Compound	Space group	System	experimental value	Method	Remark	Result
ordered Cd0.5Zn0.5Te	P3m1	(0001) in-plane biaxial strain of +2%, no out-of-plane cell relaxation	-	GLLB-SC	-	electron effective mass 0.09 m_e
iron	Im-3m	(001) in-plane biaxial strain of -1.6%	unstrained Fe (Im-3m): ordered moment 2.2 μB (for Fe, neutron scattering)	DFT-PBE	-	density of states within about 0.2 eV of the Fermi level 0.872 states/eV per atom; mean Fermi velocity 4.509 10⁵ m/s; spin polarisation near the Fermi level 43.55 %; largest spin moment on one atom 2.075 μB
CoNi2Si6	Immm	-1% biaxial strain in the (001) plane	-	DFT (LDA)	-	longest distance from Co to its first shell of neighbours 2.281 Å; strain normal to the (001) plane 0.768 %
Ag6InSn	P4/mmm	-	-	DFT-PBEsol	-	volume 18 Å³/atom
GaBP2	R3m	(0001) in-plane biaxial strain of +1%	-	HSE06@PBE	-	calculated band gap 1.3 eV
MnP-type nickel monosilicide	Pnma	+2.25% shear, axes [100] and [001]	-	DFT-PBE	-	mean distance to the nearest neighbour 2.288 Å; shortest distance from Ni to its first shell of neighbours 2.268 Å; longest distance from Ni to its first shell of neighbours 2.715 Å
Pt3Zn3SiSn	Amm2	-	-	PET-OMAD-S (machine-learned potential)	-	formation energy -0.3 eV/atom
ordered Si0.5Ge0.5	P63/mmc	-	-	rVV10	doubtful: it includes the strain energy of another functional's geometry	energy relative to the P63mc structure 385.4 meV/atom